DFT results

With PBEsol, we obtain for a Ga_Al center in zinc blende aluminium phosphide in F4̄3m (1-in-16 replacement) (remark: doubtful: it includes the strain energy of another functional's geometry) a substitution energy of 0.40 eV.

Calculations on a sheet of 4H-SnS2 in P63mc (2 layers) with SevenNet-0+D3(BJ) (machine-learned potential) yield a cleavage energy of 0.29 J/m².

Calculations on a sheet of boron nitride in P6̄m2 (2-layer slab) with PBE0@PBE yield a theoretical band gap of 6.39 eV. When BN (P-6m2) is measured, the optical gap is 5.83 eV (film, 1 layer, UV-vis absorption).

Calculations on Nb₂VSi₆ in C222 with PBEsol yield a theoretical band gap of 0.00 eV.

Calculations on BiSbSn₂O₇ in Imma with SevenNet-0 (machine-learned potential) yield a bulk modulus of 155 GPa.

Calculations on ScInO₃ in R3̄ with r2SCAN yield a lattice constant a of 5.432 Å, a lattice constant c of 14.44 Å, a density of 5.609 g/cm³, a mean distance to the nearest neighbour of 2.085 Å and a shortest distance between two atoms of 2.073 Å.

With AM05, we obtain for a Se_P center in BaIr₂P₂ in I4/mmm (1-in-10 replacement) a density of states within about 0.4 eV of the Fermi level of 0.412 states/eV per atom.

Calculations on In substituting for Ge (4-fold site) in Ge2Si7C3 in Cm (1 in 6) with LDA (remark: doubtful: it includes the strain energy of another functional's geometry) yield a substitution energy of 1.15 eV.

With rev-vdW-DF2, we obtain for a sheet of WMoTe₄ in Pmmn (layer number N = 1) a formation energy of -0.04 eV per atom.

With rev-vdW-DF2, we obtain for WSTe in P6̄m2 a theoretical gap between filled and empty levels of 0.000 eV.

With PBEsol, we obtain for the (101̄0) surface of Zr₂AlN MAX phase (slab thickness = 11.2 Å) a surface energy of 2.40 J/m².

Calculations on a neutral Mo-on-Ta antisite in TaWMo2N4 in P3m1 (32-atom cell, from the pure elements) with PET-OMAD-S (machine-learned potential) yield a formation energy of 1.14 eV.

Calculations on the (110) surface of NbNiSi in F4̄3m (slab thickness = 4.0 Å) with PBEsol yield a mean distance to the nearest neighbour of 2.351 Å, a distance between the film's outermost nuclei of 2.031 Å and a shortest distance between two atoms of 2.310 Å.

With LDA, we obtain for elemental silicon a volume of 19.9 Å³ per atom. In experiments on Si (Fd-3m), the volume is 20.02 Å³/atom (300 K, diffraction).

Calculations on ZnCd₃O₄ in Pm3̄m with PBEsol yield a bulk modulus of 152 GPa.

With r2SCAN, we obtain for a neutral V_Ge center (site 2 of 2) in Ge₂BiSbTe₅ in R3m (36-atom supercell) a theoretical widest gap near the Fermi level of 0.458 eV and a theoretical gap between filled and empty levels of 0.000 eV.

With LDA, we obtain for a sheet of 1T-tin(IV) selenide in P3̄m1 (layer number N = 1) a hole mass (harmonic mean over directions) of 0.331 m_e.

Calculations on a Sb_Sn center (site 2 of 2) in VSn₂ in Fddd (Sb doping level: 12.5%) with PBE yield a density of states within about 0.4 eV of the Fermi level of 0.697 states/eV per atom.

With PBEsol, we obtain for a neutral Sbᵢ center in Al₅P₂As₂Sb in Imm2 (30-atom cell, chemical potentials of the pure elements) a formation energy of 3.37 eV.

With HSE06, we obtain for Hg₄Zn₄SeS₃Te₄ in Pm (remark: doubtful: it includes the strain energy of another functional's geometry) an energy of mixing from HgZnSTe and HgZnSeTe in the R3m structure of -1.710 meV/atom.

With PBEsol, we obtain for InAl₂Sb₃ in P3m1 a formation energy of -0.09 eV per atom.

Calculations on a neutral Se vacancy (site 3 of 3) in Cd6Se5Te in R3 (24-atom cell, from the pure elements) with PBEsol yield a formation energy of 2.73 eV.

Calculations on a neutral V_Zn center in Zn₂SSe in C222 (32-atom supercell under +0.75% (110) biaxial strain ({100} of the parent cubic lattice), pure-element chemical potentials) with PBE+D3(BJ) (remark: doubtful: it includes the strain energy of another functional's geometry) yield a formation energy of 3.53 eV.

With PET-OMat-S (machine-learned potential), we obtain for the (110) surface of ZrHfN₂ in P4/mmm (slab thickness = 4.5 Å) a surface energy of 1.22 J/m².